First-principles data

tetragonal ordered LaSbO2I1.5Br0.5 (space group I4mm, #107)
functional: rev-vdW-DF2
V/N: 23.9 Å3/atom

monoclinic C10H10Cl4N2Pt (space group C2/m, #12), P = 2 GPa
functional: rVV10
V/N: 10.7 Å3/atom
observed: C10H10Cl4N2Pt (C2/m) at ambient pressure: volume = 11.74 Å³/atom (173 K, diffraction)

PbZn3Te4 (space group R3m)
functional: PET-OMAD-S (machine-learned potential)
V/N: 31.6 Å3/atom

orthorhombic TaCoIr (space group Pmmm, #47)
functional: DFT (PBEsol)
V/N: 13.8 Å3/atom

tetragonal PtPdCd4 (space group P4/mmm, #123)
functional: DFT (r2SCAN)
V/N: 21.7 Å3/atom

hexagonal RbKHgSb (space group P6_3mc, #186)
functional: DFT (r2SCAN)
V/N: 38.6 Å3/atom

rhombohedral CBrN (space group R3m, #160)
functional: PET-MAD-S 1.6+D3(BJ) (machine-learned potential)
V/N: 21.8 Å3/atom

rhombohedral PrAuO3 (space group R-3c, #167)
functional: SOGGA
remark: doubtful: the cell isn't fully relaxed
V/N: 13.2 Å3/atom

IrCoSi (space group P4/nmm)
functional: DFT (LDA)
V/N: 11.9 Å3/atom

MgMnCuPt (space group F-43m)
functional: rMS-RPBEl
remark: not the ground state
V/N: 14.8 Å3/atom

monoclinic Al2Nb2C3 (space group C2/m, #12)
functional: DFT (r2SCAN)
V/N: 11.7 Å3/atom

Co2AgCu (space group I-4m2)
functional: SevenNet-l3i5 (machine-learned potential)
V/N: 13.1 Å3/atom